First-principles data

hexagonal FeSe, -0.75% (0001) biaxial strain | GGA-PBE | volume 15.8 Å³ per atom [observed: unstrained FeSe (P63/mmc): volume 17.06 Å³/atom (diffraction)]
SnAg₂Mn in #225 | GGA-PBE | largest spin moment on one atom 4.039 μB
La₃BePS₄ in #215, +1% (001) biaxial strain | GGA-PBEsol | volume 25.1 Å³ per atom
ScTe in #194 | r2SCAN meta-GGA (remark: doubtful: the average over energy may be far from the value at the Fermi level itself, and can even change the other way) | density of states within about 0.2 eV of the Fermi level 0.614 states/eV per atom
ZnGeO₂ in #36 | HSE06@PBE | calculated band gap 2.52 eV
CuAu-ordered Ga2PAs in P-4m2 | GFN1-xTB (tight binding) | bulk modulus 63 GPa
SnGeSeTe in #6, shear strain of +5.4% between the [100] and [010] directions | DFT-LDA (remark: doubtful: the gap is so narrow that the bands may be inverted) | hole mass (harmonic mean over directions) 0.259 m_e
Co₃Pd in #225 | GGA-PBEsol | net moment 1.43 μB per atom
In₃Sc₄N₇ in #166, -1% (0001) biaxial strain | GGA-PBE | energy relative to the unstrained cell 3.449 meV/atom | mean in-plane stress, positive in tension -4.401 GPa
Ru₂PbSrO₆ in #51, Pmma site ordering, fraction of unlike pairs = 67% | DFT-LDA | density of states within about 0.4 eV of the Fermi level 0.727 states/eV per atom | spin polarisation near the Fermi level -10.83 % | largest spin moment on one atom 0.925 μB
MgZnW2O8 in P2 | PET-OMAD-S (machine-learned potential) | shear modulus (Hill average) 56.48 GPa | Young's modulus (Hill average) 150.1 GPa | Poisson's ratio (Hill average) 0.329 | longitudinal speed of sound in a polycrystal 5.477 km/s | transverse speed of sound in a polycrystal 2.764 km/s | elastic Debye temperature 415.4 K
Pb4S3Se in Cmmm, +1.5% biaxial strain in the (001) plane | GGA-PBE (remark: without LO-TO splitting) | top optical phonon 208 cm⁻¹
NbP in #109, -0.5% (001) biaxial strain | GGA-PBEsol | volume 15.5 Å³ per atom
Zn₃CdS₃Se in #156, +3% (0001) biaxial strain | Stillinger-Weber (force field) | lowest optical phonon at the zone centre (negative if imaginary) 60.57 cm⁻¹
anhydrite (CaSO₄), +1.6% axial strain in the [100] direction | r2SCAN meta-GGA | longest distance from S to its first shell of neighbours 1.476 Å | mean transverse strain -0.201 %
Al₃NPSb in #8, +1.5% axial strain in the [100] direction | PBEsol+D3 | density of states within about 0.2 eV of the Fermi level 0.166 states/eV per atom
Pb2ZrSnO6 in Amm2, -2% biaxial strain in the (001) plane | GGA-PBEsol (remark: doubtful) | energy relative to the unstrained cell 8.434 meV/atom
Fe₂BaP₂O₈ in #2, +2.4% axial strain in the [010] direction | GGA-PBE | largest spin moment on one atom 3.579 μB | energy relative to the unstrained cell 0.086 meV/atom | uniaxial stress, positive in tension 0.449 GPa [observed: unstrained Fe2BaP2O8 (R-3): ordered moment 5 μB (for Fe, powder neutron diffraction)]
NbGaS₄ in #10, -1.5% (100) biaxial strain | PET-OMAD-S+D3(BJ) (machine-learned potential) | energy relative to the unstrained cell 3.920 meV/atom | mean in-plane stress, positive in tension -2.370 GPa
GeBr₄ in #215, +1.5% (001) biaxial strain | r2SCAN+D3(BJ) | calculated band gap 2.77 eV
Sn2Si4CGe5 in Cm | PET-MAD-S 1.6 (machine-learned potential) | volume 21.3 Å³ per atom
ZrAl₂SrO₆ in #44, at 6 GPa | CHGNet 0.3.0 (machine-learned potential) | volume 10.3 Å³ per atom
Ga₃In₃S₂Se₄, 2D slab | GGA-PBEsol (remark: doubtful) | electron affinity 4.24 eV
Al5GaAs4Sb2 in P1, -1% biaxial strain in the (100) plane | GGA-PBE | hole mass (harmonic mean over directions) 0.181 m_e | energy relative to the unstrained cell 2.077 meV/atom | mean in-plane stress, positive in tension -1.281 GPa
ErLaPAs in #160 | r2SCAN meta-GGA (remark: doubtful) | density of states within about 0.2 eV of the Fermi level 1.263 states/eV per atom | spin polarisation near the Fermi level -90.10 %
Zr₃Sr₂BaO₉ in #164, lattice fixed to that of BaSr₂Ti₃O₉ | r2SCAN meta-GGA | mean distance to the nearest neighbour 2.126 Å | mean distance from the Zr site to its 6 nearest neighbours 1.971 Å
Mg4PCl5 in P-62m | optB88-vdW (remark: without LO-TO splitting) | top optical phonon 378 cm⁻¹
ordered Sn₀.₅Ge₀.₁₂₅Si₀.₃₇₅ in #25, -1.2% (010) biaxial strain | r2SCAN meta-GGA | lattice constant a 4.191 Å | lattice constant b 4.306 Å | lattice constant c 11.96 Å | density 4.861 g/cm³ | mean distance to the nearest neighbour 2.554 Å | shortest distance from Sn to its first shell of neighbours 2.582 Å
Mo₂W in #69, lattice fixed to that of NbMo₂ | GGA-PBE | bulk modulus 238 GPa
Ni₇PdSi₈ in #8, -3% (001) biaxial strain | GGA-PBEsol | lattice constant a 10.05 Å | lattice constant b 6.505 Å | lattice constant c 7.668 Å | density 6.492 g/cm³ | mean distance to the nearest neighbour 2.264 Å | shortest distance from Ni to its first shell of neighbours 2.231 Å
CrC in #225 | PET-OMat-S (machine-learned potential) | bulk modulus 286 GPa
YN in #225, lattice fixed to that of LuN | HSE06 hybrid DFT | calculated band gap 0.94 eV [observed: unstrained YN (Fm-3m): band gap 1.5 eV]